PBE+D3(BJ) predicts that W2MoReTe8 [Pm] has a lattice constant a of 6.295 Å, a lattice constant b of 3.446 Å, a lattice constant c of 13.61 Å, a density of 9.434 g/cm³, a mean distance to the nearest neighbour of 2.718 Å and a β of the conventional cell of 94.98 °. LAK predicts that Li2O [Fm-3m] (under biaxial strain of +2% in the (111) plane) has a calculated smallest direct gap of 6.348 eV. LAK gives ideal beta-cristobalite GeO2 [Fd-3m] a volume of 20.9 Å³ per atom. Experiment gives GeO2 (P42/mnm) a volume of 9.22 Å³/atom (diffraction). DFT-r2SCAN predicts that In3P2As [Imm2] has a volume of 26.6 Å³ per atom.